In the lab, CrO3 (Ama2) shows a volume of 14.71 Å³/atom (diffraction). When CrO3 in P-1 is calculated with r²SCAN+rVV10, the V/N is 12.6 Å³/atom.
We ran PBE on AlLi7Si in P3m1 and found that its V/N is 15.8 Å³/atom.
We ran vdW-DF3-opt2 on GeSiTe3 in C2/m and found that its V/N is 35.9 Å³/atom.
We ran r²SCAN+rVV10 on AgNa4Br5 in R-3m and found that its V/N is 25.1 Å³/atom.
We ran r²SCAN on Au5Ir3Tm8 in Pm-3m and found that its V/N is 20.6 Å³/atom.
We ran r²SCAN on TiCrLi4O6 in C2 and found that its V/N is 8.6 Å³/atom.
We ran r²SCAN on Ra2BiPaO6 in I4/m and found that its V/N is 18.0 Å³/atom.
When Na2Ga2O7B2 in Ama2 is calculated with HSE06, the V/N is 12.1 Å³/atom.
When Cd6Cs2Te7 in P-3 is calculated with r²SCAN+rVV10, the V/N is 34.7 Å³/atom.
When PrZrAs in I4/mmm is calculated with r²SCAN+rVV10, the V/N is 23.9 Å³/atom.
When Mg38O38S3 in P2 is calculated with r²SCAN+rVV10, the V/N is 9.9 Å³/atom.
We ran r²SCAN on CeYAs in I4/mmm and found that its V/N is 24.1 Å³/atom.
We ran r²SCAN+U+rVV10 on MnZnCl4 in P2/m and found that its V/N is 21.9 Å³/atom.
We ran r²SCAN+rVV10 on Be8CuC4 in Pm-3m and found that its V/N is 7.3 Å³/atom.
We ran r²SCAN on Al2Pt2Rb in I4/mmm and found that its V/N is 23.7 Å³/atom.
In experiments on BiKF6 (P-4c2), the volume is 17.33 Å³/atom (diffraction). When BiKF6 in P312 is calculated with PBE0, the V/N is 21.2 Å³/atom.